Computed values

At the PBE level, BiCsMg (space group P4/nmm) shows a heat of formation of -0.49 eV/atom.
At the r2SCAN level, MgMnTe$_3$V (space group P$\bar{6}$c2) shows a calculated bandgap energy of 0.96 eV.
At the G₀W₀@r²SCAN, before the exciton level, LiZn2InSe4 (space group Pc) shows a one-shot GW bandgap before subtracting the exciton binding energy of 2.74 eV.
According to r2SCAN, calcium diazenide (space group I4/mmm) has a maximum local moment m$_{max}$ of 0.25 μ_B, a magnetic polarization J of 0.00 T and an energy change from FM to the most stable non-FM ordering of -43 meV per magnetic atom.
At the PBE level, Na$_4$O$_5$Te (space group C2/c) shows a heat of formation of -1.48 eV/atom.
Experiment gives La2NiMnO6 (double perovskite) a Curie temperature of 275 K. According to r²SCAN+U fit to orders, Monte Carlo, rhombohedral lanthanum nickel manganite (space group R$\bar{3}$) has a Curie temperature from exchange parameters fitted to energies of magnetic configurations of 259 K.
According to r²SCAN+rVV10, ClRhS (space group P6$_3$mc) has a heat of formation of -0.79 eV/atom.
According to r2SCAN, Bi$_5$Hg$_4$ (space group R$\bar{3}$m) has a heat of formation of 0.11 eV/atom.
At the r²SCANh level, NaO$_6$Sr$_3$Ta (space group R$\bar{3}$c) shows a total magnetic moment per atom of 0.00 μB per atom.
In the lab, Ho2O3 (Ia-3) shows a volume of 14.80 Å³/atom (diffraction). According to r2SCAN, Ho2O3 (space group R-3c) has a volume of 14.2 Å3/atom.
At the r2SCAN level, AlMgY (space group R$\bar{3}$m) shows a mass per unit volume of 3.41 g/cc, an E$_{coh}$ of 3.47 eV/atom and a total DOS at the Fermi energy of 0.658 per eV per atom.
In the lab, Cl3CsCu2 (Cmcm) shows an optical gap of 4.33 eV (film, 90 K, optical absorption). According to HSEsol, Cl$_3$CsCu$_2$ (space group Cmcm) has a calculated bandgap energy of 3.57 eV.
Experimentally, Zr (P63/mmc) has a shear modulus of 36.2 GPa (hcp, commercially pure (unalloyed reactor grade and grade 702)) and a Young's modulus of 99 GPa (α (hcp)). According to PBE, alpha-zirconium has a modulus of rigidity of 35 GPa and an E-modulus of 93 GPa.
According to HSE06, Al2GeO5 (space group C2/c) has a calculated minimum vertical gap between the valence and conduction bands of 6.20 eV.
According to PBE, H$_3$MgNi$_2$ (space group I4/mmm) has a total magnetic moment per atom of 0.00 μB per atom.
According to r2SCAN, As$_3$Lu$_2$Ni$_{14}$ (space group R$\bar{3}$m) has a heat of formation of -0.34 eV/atom.
At the PBE level, Fe$_2$HO$_4$Rb (space group Ama2) shows a maximum local moment m$_{max}$ of 3.14 μ_B, a magnetic polarization J of 0.00 T and an energy change from FM to the most stable non-FM ordering of -664 meV per magnetic atom.
According to r2SCAN, AcAl2Ge2 (space group P-3m1) has a heat of formation of -0.50 eV/atom.
According to AFQMC on cohesion (against r²SCAN), alpha-lithium gallate has a cohesive energy correction ΔE$_{coh}$ from AFQMC of 0.07 eV/atom.
At the r²SCAN+rVV10 level, Li$_2$Mn$_3$Te$_4$ (space group I$\bar{4}$2m) (remark: the magnetic order is undecided) shows a maximum local moment m$_{max}$ of 4.29 μ_B and an energy change from FM to the most stable non-FM ordering of -249.7 meV per magnetic atom.
At the r2SCAN level, Ag$_2$Ba$_2$NiO$_2$S$_2$ (space group I4/mmm) shows a calculated bandgap energy of 0.74 eV.
At the r2SCAN level, C$_3$CoSc$_2$ (space group Amm2) shows a K$_0$ of 191 GPa.
At the r2SCAN level, Li2ZnB2O5 (space group P21) shows a mass per unit volume of 3.77 g/cc, a decomposition energy ΔE$_d$ (compound minus competing phases) of 30 meV/atom and an E$_{coh}$ of 5.47 eV/atom.
At the the RPA on formation and cohesion (on PBEsol's orbitals) level, MgCuAs (space group P4/nmm) shows a RPA atomization energy per atom of 2.92 eV/atom.
According to HSE06, BaIn$_2$Te$_4$ (space group Cccm) has a calculated minimum vertical gap between the valence and conduction bands of 1.88 eV.
According to r2SCAN, AcBiFe2O6 (space group Cm) has a maximum local moment m$_{max}$ of 3.72 μ_B, a magnetic polarization J of 0.00 T and an energy change from FM to the most stable non-FM ordering of -298 meV per magnetic atom.
At the PBE level, Cl$_2$NiO$_2$Sr$_2$ (space group I4/mmm) shows a total magnetic moment per atom of 0.13 μB per atom.
According to HSE06, Ba$_3$Br$_3$Ir (space group Pm$\bar{3}$m) has a calculated bandgap energy of 1.59 eV.
According to PBE, trigonal MoVRbCl<sub>6</sub> (space group P3m1) has a total magnetic moment per atom of 0.00 μB per atom.
According to r²SCAN+rVV10, Ba$_3$Cl$_2$In$_2$S$_5$ (space group Imm2) has a total magnetic moment per atom of 0.00 μB per atom.
According to r2SCAN, BiKZn (space group P6$_3$/mmc) has a volume of 33.6 Å3/atom.
According to r2SCAN, Mn5Nb2O12 (space group R-3) has a heat of formation of -2.36 eV/atom.